Computed values

NiSi in Pmmn by r2SCAN → bulk elastic modulus 185 GPa [measured: bulk modulus 162 GPa (powder, 300 K, diamond anvil cell XRD to 44 GPa)]
Pb2MgO5 in Cmcm, substitutional copper impurity at the magnesium site by the study of a defect (r²SCAN, against HSE06's band edges) → defect formation energy E_f (E_F at midgap, most favorable chemical potentials) -0.21 eV, formation energy of the defect on its preferred site (Fermi level at midgap, most favourable chemical potentials) -0.21 eV
Mg2CdTe3 in Cc by HSE06 → ΔH_f -0.9 eV atom⁻¹
calcite-type FeBO3 in R-3c by r²SCAN+U → crystallographic density D_x 4.23 g/cm3, ΔE vs. competing phases -20 meV per atom [measured: density 4.28 g/cm³ (trigonal, 298 K, X-ray density)]
Cu72AgSi23 in P-6m2 by r2SCAN → V/N 12 Å3/atom
Ba2Ca3Mg2 in Cmmm by PBEsol → V/N 40 Å3/atom
Pb3GeS4 in Pm by HSE06 → calculated minimum direct band gap 1.82 eV, calculated fundamental gap including spin–orbit effects 1.28 eV
Mg2ZnTe3 in Cc by an optimally tuned hybrid with spin-orbit coupling → calculated bandgap 3.4 eV
In5SnSb3Te in P1, (03-1)-oriented surface by r2SCAN (remark: on the second side of (03−1), C next to In, H to Sb) → r2SCAN dissociative adsorption energy of CH4 (adjacent fragments) 1.05 eV
Sr2Fe2O5 in Pbam by r²SCAN+rVV10 → crystallographic density D_x 5.34 g/cm3, ΔE vs. competing phases -22 meV per atom, E_coh 5.55 eV atom⁻¹
Zr5Sb3S in P6_3/mcm, (0001)-oriented surface by PBEsol → surface energy σ 1.4 J m⁻²
MgBe15Se8S8 in Fmm2 by r²SCANh → calculated bandgap 3.5 eV